compound & space group & case & method & remark & result & experimental value \\
\hline
YInAl2N4 & P2/m & - & HSE06@PBE & - & theoretical energy gap 2.60 eV & - \\
Li3Ga & Fm-3m & - & PBE+D3 & without LO-TO splitting & highest optical phonon frequency at Γ 404 cm⁻¹ & - \\
CeNO4 & I41/amd, #141 & - & DFT (PBE) & - & theoretical density 4.938 g/cc; average distance from each atom to its closest neighbor 1.568 Å; a-axis length 7.004 Å; c lattice constant 5.981 Å; mean Ce-site bond distance (CN = 8) 2.448 Å & - \\
InGaSSe & P3m1 & - & DFT-LDA & doubtful: it includes the strain energy of another functional's geometry & ΔE_f -0.55 eV/atom & - \\
cubic BaF2 & - & - & PET-OMat-S (machine-learned potential) & without LO-TO splitting & highest optical phonon frequency at Γ 236 cm⁻¹ & highest zone-centre phonon 240.9 cm⁻¹ (fluorite, single crystal, 300 K, Raman spectroscopy) \\
SrCaHf2O6 & P4/mmm & - & DFT (PBE) & doubtful & direction-averaged hole mass m_h (harmonic mean) 1.276 mₑ & - \\
2H-Se2W & P63/mmc, #194 & - & PET-OMat-S+D3(BJ) (machine-learned potential) & - & lowest zone-center optical phonon frequency (negative if imaginary) 22.13 cm⁻¹ & - \\
CsRbPtCl6 & F-43m & at 4.5 GPa & HSE06@PBE & - & theoretical min. direct gap 2.931 eV & - \\
Mn2NbRu4Ta & R-3m, #166 & - & MACE-MPA-0 (machine-learned potential) & - & VRH shear modulus G 108.7 GPa; Hill-averaged Young's modulus 282.9 GPa; C11 389.0 GPa; C12 166.5 GPa; C13 157.9 GPa; C33 401.8 GPa & - \\
AlC4SiW6 & P-6m2, #187 & ε_[1-100] = -1%, uniaxial & DFT (PBEsol) & - & mean transverse strain ε_trans 0.328 % & - \\
Li2NbO6Ta & R3, #146 & (11-20) in-plane biaxial strain of +2.25% & PET-OMAD-S (machine-learned potential) & - & atomic volume 10.8 Å³ per atom & - \\
ordered In0.125Al0.875N & Cm, #8 & - & DFT (PBEsol) & - & atomic volume 11.0 Å³ per atom & - \\
Br3Cl3Cs2Tl2 & Fmm2, #42 & - & r2SCAN+D4 & doubtful: it includes the strain energy of another functional's geometry & ΔE_f -1.51 eV/atom & - \\
GePt & F-43m, #216 & pressure: 4 GPa & DFT-LDA & - & theoretical energy gap 0.00 eV & GePt (B31, Pnma) at ambient pressure: band gap 0 eV (a metal, no gap) \\
Nb5C2N3 & C2/m & - & PET-OMat-S (machine-learned potential) & - & atomic volume 11.3 Å³ per atom & - \\
RhRu & R-3m, #166 & - & SCAN & - & D(E) averaged from about 0.2 eV below to about 0.2 eV above E_F 0.993 states/eV per atom; average v_F 5.827 10⁵ m/s & - \\
WMoTe4 & P-6m2 & at 3 GPa & optB88-vdW & - & theoretical energy gap 0.59 eV & - \\
NbO4Ti & I-4m2, #119 & [100], [001] shear strain component = +1.12% & SCAN & - & theoretical energy gap 0.00 eV & - \\
1T-HfS2 & P-3m1 & +3% biaxial strain in the (0001) plane, other dimensions held & GW (G0W0@PBE) & - & theoretical min. direct gap 2.934 eV & - \\
AlCo & P213, #198 & (111) in-plane biaxial strain of +1.5% & DFT (PBEsol) & - & a-axis length 4.572 Å; theoretical density 5.974 g/cc; average distance from each atom to its closest neighbor 2.374 Å; minimum distance from Al to its nearest neighbors 2.351 Å; longest Al–neighbour distance in the first coordination sphere 2.863 Å; perpendicular strain ε_⊥ along the (111) normal -1.218 % & unstrained AlCo (Pm-3m): density 6.1 g/cm³ \\
AlInS3 & P63/mmc, #194 & - & r2SCAN+rVV10 & - & average electron effective mass 0.17 mₑ & - \\
pyrochlore Lu2Zr2O7 & Fd-3m & - & DFT (PBEsol) & - & atomic volume 12.6 Å³ per atom & - \\
In3GaN4 & C2/m & +1.6% biaxial strain in the (001) plane & DFT (PBEsol) & - & atomic volume 12.1 Å³ per atom & - \\
CSi7 & P-43m, #215 & (001) in-plane biaxial strain of -3% & Tersoff (force field) & - & atomic volume 16.4 Å³ per atom & - \\